Computed values

[MACE-MPA-0 (machine-learned potential)] hexagonal Co6 Ge3 Si3 Zr1 [P6̄m2, hexagonal], uniaxial [11̄00] strain of -0.8%: volume = 13 Å^3/atom
[LDA] Ga1 In1 Se2, two-dimensional structure, uniaxial ε = +3.2% along the shortest lattice translation (remark: doubtful): conduction band minimum below the vacuum level = 4.5 eV
[PBE] rhombohedral Al1 In3 O6 [R3, rhombohedral] (remark: doubtful): hole eff. mass (directional harmonic avg.) = 2.325 m_e
[r²SCAN] trigonal lanthanum yttrium oxide [P3̄m1, trigonal], (101̄0)-plane biaxial strain: +0.5%: volume = 15 Å^3/atom
[PBEsol] MnHg2Ga2 [Fmmm], on the lattice of MnHg2Sn2: calculated energy band gap = 0.0 eV
[rev-vdW-DF2] trigonal Hf1 S1 Se1 [P3m1, trigonal], (0001)-plane biaxial strain: +1.5% (remark: without LO-TO splitting): maximum zone-center phonon frequency (no LO-TO splitting) = 284 cm^-1
[PET-OMat-S (machine-learned potential)] monoclinic O5 W1 Zr1 [Pm, monoclinic]: lowest optical-branch frequency at the BZ center (negative for an imaginary mode) = 40.76 cm^-1
[PBE] hexagonal lanthanum oxide [P6/mmm, hexagonal], starting from the P321 structure: static dielectric constant κ = 22 [experimental value: La2O3 (P-3m1): static permittivity 30 (approximate)]
[r²SCAN] tetragonal Cd1 Hg1 Se2 [P4̄m2, tetragonal], (001)-plane biaxial strain: -0.5%: strain energy = 0.219 meV per atom, average in-plane normal stress (+ tensile, − compressive) = -0.203 GPa
[LDA] cubic cuprous oxide [Pn3̄m, cubic], (111)-plane biaxial strain: +1.2%: calculated energy band gap = 0.4 eV [experimental value: unstrained Cu2O (Pn-3m): band gap 2.0 eV (0 K)]
[LDA] monoclinic O7 Sc1 Si2 Y1 [C2, monoclinic], (001)-plane biaxial strain: +3.6%: calculated lowest direct band-gap energy E_dir = 4.355 eV
[PET-MAD-S 1.6 (machine-learned potential)] Cs2PbSnCl6 [P4/mmm] (remark: without LO-TO splitting): maximum zone-center phonon frequency (no LO-TO splitting) = 241 cm^-1
[PET-OMat-S (machine-learned potential)] Ti2SiGe [Pmmm] (remark: without LO-TO splitting): maximum zone-center phonon frequency (no LO-TO splitting) = 355 cm^-1
[PBE] rutile TiO2 [P42/mnm], +1% uniaxial strain along [001]: volume = 11 Å^3/atom [experimental value: unstrained TiO2 (P42/mnm): volume 10.41 Å³/atom (diffraction)]
[PBE] rhombohedral Al2 O6 Sr1 Zr1 [R32, rhombohedral]: enthalpy of formation = -3.0 eV per atom
[r²SCAN] orthorhombic La1 Ni3 O7 Sr2 [Pmm2, orthorhombic]: magnetization M = 0.3 Bohr magnetons per atom
[WC] tetragonal Na1 Sb1 [P4/mmm, tetragonal], (001)-plane biaxial strain: +2%: density of states N(E) averaged over approximately EF ± 0.2 eV = 0.342 states/eV per atom, average electron speed at the Fermi level = 11.32 10⁵ m/s
[PET-OMat-S (machine-learned potential)] orthorhombic Mo2 Re1 [Fmmm, orthorhombic], (001)-plane biaxial strain: +1%: volume = 16 Å^3/atom
[r²SCAN+D3(BJ)] orthorhombic lanthanum ditelluride [Pmmn, orthorhombic]: density = 6.874 g cm⁻³, mean nearest-neighbour distance = 3.283 Å, a = 4.535 Å, b lattice parameter = 4.557 Å, length of lattice vector c = 9.214 Å, minimum distance from La to any other atom = 3.317 Å [experimental value: LaTe2 (Fe2As structure, P4/nmm): density 6.82 g/cm³]
[HSE06@PBE] orthorhombic Al3 Ga3 N1 P5 [Pmm2, orthorhombic]: calculated energy band gap = 1.9 eV
[MACE-MPA-0 (machine-learned potential)] trigonal C2 Ge2 Hf1 Si3 [P3m1, trigonal] (remark: without LO-TO splitting): maximum zone-center phonon frequency (no LO-TO splitting) = 772 cm^-1
[PET-OMAD-S (machine-learned potential)] P2Se5 [Fdd2], -1.2% biaxial strain in the (100) plane: volume = 27 Å^3/atom [experimental value: unstrained P2Se5 (P21/c): volume 26.97 Å³/atom (295 K, diffraction)]
[r²SCAN] trigonal O8 Pb1 Si1 Ti2 [P3m1, trigonal], P = 4 GPa: volume = 23 Å^3/atom
[optB88-vdW] WSeTe [P-6m2]: volume = 24 Å^3/atom
[rev-vdW-DF2] Mo3SnTe8 [Pmm2]: density = 7.270 g cm⁻³, mean nearest-neighbour distance = 2.780 Å, a = 3.512 Å, b lattice parameter = 15.24 Å, length of lattice vector c = 6.091 Å, mean Te-site bond distance (CN = 3) = 2.861 Å
[PBE] orthorhombic Ba2 Hf3 O9 Sr1 [Cmmm, orthorhombic]: calculated lowest direct band-gap energy E_dir = 3.980 eV
[LDA] spinel CdAl2S4 [Fd-3m]: hole eff. mass (directional harmonic avg.) = 0.646 m_e
[LDA] orthorhombic Al1 As1 Ga1 In2 N3 [Amm2, orthorhombic]: enthalpy of formation = -0.3 eV per atom
[PBE] Cs3TiF7 [P4/mbm]: enthalpy of formation = -3.2 eV per atom
[r²SCAN] rhombohedral Al2 O6 Pb1 Zr1 [R32, rhombohedral]: hole eff. mass (directional harmonic avg.) = 1.283 m_e
[PBEsol] monoclinic Cd1 O6 Si2 Zn1 [C2/c, monoclinic]: electron effective mass = 0.38 m_e
[r²SCAN] Re3MoO12 [Im-3m] (remark: doubtful): density of states N(E) averaged over approximately EF ± 0.4 eV = 0.189 states/eV per atom